Calculated properties

At the r2SCAN+rVV10 level, yavapaiite-type BaZr(PO4)2 shows a density of 3.94 g cm⁻³, an energy above the lowest-energy combination of other phases of -11 meV/atom and an atomization energy per atom of 6.29 eV atom⁻¹.
At the an optimally tuned hybrid with spin-orbit coupling level, Sr2CdP2 (Cmc21) shows a theoretical VBM–CBM gap of 1.77 eV.
According to r²SCAN, NbSn2 (Fddd) has a modulus of rigidity (G) of 49 GPa and an E-modulus of 128 GPa.
According to r2SCAN+rVV10, Cs3AuGe4 (Pmmn) has an incompressibility of 21 GPa.
At the r²SCAN level, ZnZr6N4 (Cmcm) shows a formation enthalpy of -1.51 eV atom⁻¹.
At the r2SCAN+U level, double perovskite La2NiTiO6 shows a density of 6.55 g cm⁻³ and an energy above the lowest-energy combination of other phases of -28 meV/atom.
According to r2SCAN, against HSE06's band edges, Rh on the Hg site in Cu2HgIn2S5 (Cm) has a donor transition level below the conduction band minimum of 0.47 eV, a deepest defect transition level, from the nearer of the VBM and CBM of 0.27 eV, a peak emission energy E_em of the defect of 0.29 eV and a classical capture barrier of 0.11 eV.
According to HSE, Mg2HgTe3 (Cc) has a theoretical minimum direct energy gap of 2.01 eV.
At the r²SCAN level, HgPb3 (P4/mmm) shows a volume per atom of 29.4 Å3/atom.
At the r2SCAN+rVV10 level, ZnSb2O6 (P42/mnm) shows an incompressibility of 202 GPa.
According to r2SCAN+U, NaFe3O5 (Cmcm) has a formation enthalpy of -1.70 eV atom⁻¹.
At the r2SCANh level, AuIn5Se8 (P-42m) shows a net spin moment of 0.00 μB per atom.
According to r²SCAN, Mn3O5(OH) (Cm) has a density of 4.75 g cm⁻³, an energy above the lowest-energy combination of other phases of 12 meV/atom and an atomization energy per atom of 4.78 eV atom⁻¹.
According to r²SCAN, Fe2CoPdPt4 (P4mm) has an incompressibility of 221 GPa.
According to r²SCAN, YFeB4 (Pbam) has a density of 5.43 g cm⁻³, an energy above the lowest-energy combination of other phases of -21 meV/atom, an atomization energy per atom of 6.18 eV atom⁻¹ and an electronic density of states at the Fermi level N(E_F) of 0.20 per eV per atom.
At the RPBE level, the (10-10) Zr3GeN2 surface (P63/mmc) shows a DFT-RPBE adsorption energy E_ad of molecularly adsorbed N2 of -0.42 eV.
At the r²SCAN level, a neutral Ca vacancy defect in Ca2Pt2Si (Fdd2) (in the calcium-rich limit) shows a formation energy E_f of 2.24 eV.
According to HSE06+D3, Ca2Bi2Se5 (P-3m1) has a theoretical VBM–CBM gap of 1.28 eV.
According to r2SCAN+rVV10, Ge5As2Te8 (P-3m1) has a density of 6.33 g cm⁻³, an energy above the lowest-energy combination of other phases of 37 meV/atom and an atomization energy per atom of 3.11 eV atom⁻¹. Experiment gives it a density of 6.3 g/cm³ (trigonal, X-ray density).
At the r2SCAN+rVV10 level, the (0 1 0) LiSiF5 surface (P-1) shows a γ_surf of 0.42 J/m2.
According to r2SCAN+rVV10, AgBSe2 (I-42d) has a density of 6.10 g cm⁻³, an energy above the lowest-energy combination of other phases of 45 meV/atom and an atomization energy per atom of 3.85 eV atom⁻¹.
According to r2SCAN+rVV10, Ni2MnSe3 (P21/m) has an E_form of the lowest-energy stoichiometric antisite pair of 0.63 eV.
At the r²SCAN level, ErPdZn (P-62m) shows a density of 9.94 g cm⁻³, an energy above the lowest-energy combination of other phases of 14 meV/atom and an electronic density of states at the Fermi level N(E_F) of 0.69 per eV per atom.
According to r²SCAN, CrPt8 (I4/mmm) has a volume per atom of 15.1 Å3/atom.
At the the study of doping limits (r2SCAN+rVV10, against HSE06's band edges) level, CaB2C2 (I4/mcm) shows an upper limit of the Fermi level under n-type doping, measured down from the CBM of -1.88 eV and a lowest Fermi level attainable by p-type doping, referenced to the VBM of -0.25 eV.
At the r2SCAN+rVV10 level, CrO(PO4) (P4/n) shows a formation enthalpy of -2.15 eV atom⁻¹.
According to r²SCAN, Ca3RhGa3 (C2/m) has a net spin moment of 0.00 μB per atom.
According to r²SCAN, Hf8Zr7ReO32 (P1) has a formation enthalpy of -3.59 eV atom⁻¹.
According to r²SCAN, PrAu2In (Fm-3m) has a volume per atom of 22.6 Å3/atom. Measurements on it find a volume of 21.95 Å³/atom (diffraction).
According to r²SCAN, ordered Ga0.5Al0.5N (P3m1) has a net spin moment of 0.00 μB per atom.
According to r²SCAN, Bi4Ir6O19 (I23) has a volume per atom of 12.6 Å3/atom.
According to r2SCAN+rVV10, the (24-1) surface of La2SnTe (C2/c) has a vacuum work function of 3.63 eV.